Computed values

formula  space group  system  method  V/N [Å3/atom]  measured
ZrSn2O6  P42/mnm, no. 136  -  r2SCAN  12.4  -
Ti3Nb3SbTe13  R3m  -  r2SCAN+rVV10  23.9  -
GaP  P63mc, no. 186  -  r2SCAN  20.2  GaP (F-43m): volume = 20.24 Å³/atom (diffraction)
NaBiFeTaO6  R3, no. 146  -  r2SCAN+U  12.3  -
ZrSiTe  P4/nmm  -  rev-vdW-DF2  21.8  volume = 21.58 Å³/atom (diffraction)
HfSi  Cmcm, no. 63  -  r2SCAN  16.9  HfSi (Pnma): volume = 16.97 Å³/atom (diffraction)
Rb10O  P4/m, no. 83  no spin  r2SCAN  76.9  -
2H-CuGaO2  -  -  r2SCAN  10.9  CuGaO2 (R-3m): volume = 11.32 Å³/atom (diffraction)
Dy6MgSc2HfS14  Pm  -  r2SCAN+rVV10  20.9  -
GdWN3  Pna21, no. 33  -  r2SCAN  12.2  -
α-MoO3  Pnma, no. 62  -  r2SCAN+rVV10  12.4  volume = 12.69 Å³/atom (diffraction)
Fe5IrB2  Amm2, no. 38  -  r2SCAN  10.5  -
BeSi2S  R3m, no. 160  -  r2SCAN  17.7  -
SiO2  C2/m  -  r2SCAN  12.5  SiO2 (P3221): volume = 12.58 Å³/atom (298 K, diffraction)
Na2ZnSnO4  Pc  -  r2SCAN+rVV10  14.3  -
TbInF4  Cm, no. 8  -  r2SCAN  17.4  -